First-principles data

Task: estimate the PBE result for trigonal C2InV (P3m1) (P3m1 ordered phase, 50% dissimilar pairs).
Answer: theoretical density 5.555 g/cm3, mean nearest-neighbour (NN) spacing 1.985 Å, a 3.451 Å and cell length c 22.01 Å

Q: What does PBEsol give for Cs2Au2Zr2PN3 (Fmm2)?
A: The volume is 26 Å^3/atom.

Q: What does PBE give for trigonal C2SiTa (P3m1) (-2.4% strain applied along the [0001] axis)?
A: The electronic DOS in a window of about ±0.2 eV centered on the Fermi energy is 0.236 states/eV per atom.

Task: estimate the WC result for cubic AlN (F-43m) ((111) biaxial strain, ε_∥ = +2%, ε_⊥ = 0).
Answer: orientationally averaged effective hole mass (harmonic average) 0.623 mₑ

Task: estimate the MACE-MPA-0 (machine-learned potential) result for orthorhombic C4CrMoW2 (Pmm2).
Answer: isotropic shear modulus μ (Hill approximation) 185.6 GPa and isotropic Young's modulus in the Voigt–Reuss–Hill (VRH) scheme 479.3 GPa

Task: estimate the rev-vdW-DF2 result for MnNbS4 (Amm2) (+1.6% biaxial strain in the (100) plane).
Answer: distance from Nb to its farthest first-shell neighbor 2.476 Å and lattice strain perpendicular to the (100) planes -0.846 %

Q: What does CHGNet 0.3.0 (machine-learned potential) give for tetragonal Ba2BiO6Sb (P4/mmm)?
A: The isotropic shear modulus μ (Hill approximation) is 35.26 GPa, the isotropic Young's modulus in the Voigt–Reuss–Hill (VRH) scheme is 96.87 GPa, the single-crystal elastic constant C11 is 224.5 GPa, the single-crystal elastic constant C12 is 88.93 GPa, the single-crystal elastic constant C13 is 82.07 GPa and the single-crystal elastic constant C33 is 197.2 GPa.

Task: estimate the PBEsol result for triclinic Ge2PbSi (P1) (P1 ordered phase, 58% dissimilar pairs) (remark: doubtful: it includes the strain energy of another functional's geometry).
Answer: E_f 0.2 eV per atom

Q: What does PBEsol give for pyrite-type CdSe2 (Pa-3) (-1% biaxial strain in the (001) plane)?
A: The orientationally averaged effective hole mass (harmonic average) is 0.363 mₑ, the energy relative to the unstrained structure is 1.292 meV per atom and the mean in-plane normal stress in the tension-positive convention is -0.787 GPa.

Q: What does GW (G0W0@LDA) give for cubic CsPbBr3 (Pm-3m) (+3% uniaxial strain along [110])?
A: The calculated VBM–CBM gap is 2.6 eV.

Task: estimate the PET-OMat-S (machine-learned potential) result for GaSb-I.
Answer: empirical-model Hv 4.515 GPa, longitudinal acoustic velocity (polycrystalline average) 4.018 km/s, polycrystalline shear wave velocity 2.376 km/s and Debye temperature Θ_D from the average sound velocity 252.1 K
Experiment gives it a Knoop hardness of 4.48 GPa (sphalerite, varies by 0.27 GPa with indenter orientation), a longitudinal speed of sound of 4.3 km/s, a transverse speed of sound of 2.52 km/s and a Debye temperature of 269 K (from the low-temperature elastic constants, on a single crystal).

Q: What does PBE give for rhombohedral MgS2 (R-3m) (applied [0001]–[1-100] shear of +3%)?
A: The energy relative to the unstrained structure is 1.422 meV per atom and the shearing stress (τ) is 0.706 GPa.

Task: estimate the LDA result for MgFeO2 (R-3m) (+3% uniaxial strain along [1-100]).
Answer: calculated VBM–CBM gap 0.0 eV

Q: What does PBEsol give for NiCo2Se4 (Fd-3m) (-3% biaxial strain in the (001) plane, other dimensions held)?
A: The electronic DOS in a window of about ±0.4 eV centered on the Fermi energy is 0.436 states/eV per atom, the energy relative to the unstrained structure is 28.06 meV per atom and the mean in-plane normal stress in the tension-positive convention is -9.814 GPa.

Task: estimate the PBEsol result for rhombohedral CNiO3 (R-3c) (+1% (0001) biaxial strain).
Answer: net magnetic moment μ 0.0 μB/atom

Q: What does PBE+U give for Ag2Mn2OF6 (Fd-3m)?
A: The net magnetic moment μ is 0.7 μB/atom.

Q: What does HSE06 give for monoclinic I4Zr (P2/c)?
A: The calculated VBM–CBM gap is 2.6 eV.

Task: estimate the PBEsol result for trigonal GeO8SiZn4 (P3m1).
Answer: orientationally averaged effective hole mass (harmonic average) 1.323 mₑ

Task: estimate the PBE result for tetragonal CdHg4Te5 (I-4m2) (+0.75% (100) biaxial strain).
Answer: energy relative to the unstrained structure 0.683 meV per atom and mean in-plane normal stress in the tension-positive convention 0.428 GPa

Task: estimate the LDA result for tetragonal Ga2TiZn (P4/mmm) (+1% strain applied along the [001] axis).
Answer: electronic DOS in a window of about ±0.2 eV centered on the Fermi energy 0.309 states/eV per atom and average Fermi velocity 6.291 10⁵ m/s

Q: What does r²SCAN+D3(BJ) give for trigonal Se6SnTaZr (P3m1) (-0.5% strain applied along the [11-20] axis)?
A: The electronic DOS in a window of about ±0.2 eV centered on the Fermi energy is 0.290 states/eV per atom, the energy relative to the unstrained structure is 0.234 meV per atom and the uniaxial stress (+ tensile, − compressive) is -0.593 GPa.

Q: What does LDA (VWN) give for trigonal CdSe2Zn (P-3m1)?
A: The orientationally averaged effective hole mass (harmonic average) is 0.784 mₑ.

Task: estimate the r2SCAN result for PbMo3C2Ge2 (Cmm2).
Answer: theoretical density 7.411 g/cm3, mean nearest-neighbour (NN) spacing 2.213 Å, a 5.971 Å, b-axis length 8.660 Å, cell length c 5.758 Å and average of the 2 shortest interatomic distances from the Mo site 1.967 Å

Q: What does AM05 give for LiNi3Cu3Ga (Amm2)?
A: The electronic DOS in a window of about ±0.2 eV centered on the Fermi energy is 0.533 states/eV per atom.